Simulation summary

SCAN+rVV10 gives kesterite Cu2ZnGeTe4 a volume of 26.5 Å³ per atom.
HSE06 hybrid DFT gives NbZrTa2Si2 (I4mm) a density of states within about 0.2 eV of the Fermi level of 0.283 states/eV per atom, a shear modulus (Hill average) of 86.87 GPa, a Young's modulus (Hill average) of 225.1 GPa, an elastic constant C11 of 247.4 GPa, an elastic constant C12 of 190.0 GPa and an elastic constant C13 of 99.46 GPa.
r2SCAN meta-GGA predicts that LaScNi2Sn2 (P-3m1) (at 1 GPa) has a density of states within about 0.2 eV of the Fermi level of 0.421 states/eV per atom.
In the lab, Cu4O3 (I41/amd) shows an optical gap of 1.37 eV (the onset of strong absorption, above a weaker tail, at room temperature, by optical absorption, on a film). HSE06 hybrid DFT gives paramelaconite (Cu4O3) (remark: doubtful) a calculated band gap of 1.82 eV.
GGA-PBEsol gives Rb2Cd2F4BrCl (I4mm) (at 2 GPa) a lowest optical phonon at the zone centre (negative if imaginary) of 55.60 cm⁻¹, a mean electronic relative permittivity of 2.909, a long-wavelength refractive index (mean over directions) of 1.706 and a birefringence (extraordinary less ordinary index) of 0.121.
PET-OMAD-S (machine-learned potential) predicts that V2NP (P6_3/mmc) (remark: without LO-TO splitting) has a highest zone-center phonon frequency of 595 cm⁻¹.
r2SCAN+D3(BJ) predicts that MoOBr4 (P1) has a volume of 26.2 Å³ per atom.
MEAM (force field) predicts that CuPt4 (I4/m) (+1.6% biaxial strain in the (001) plane) has a lowest optical phonon at the zone centre (negative if imaginary) of 93.58 cm⁻¹.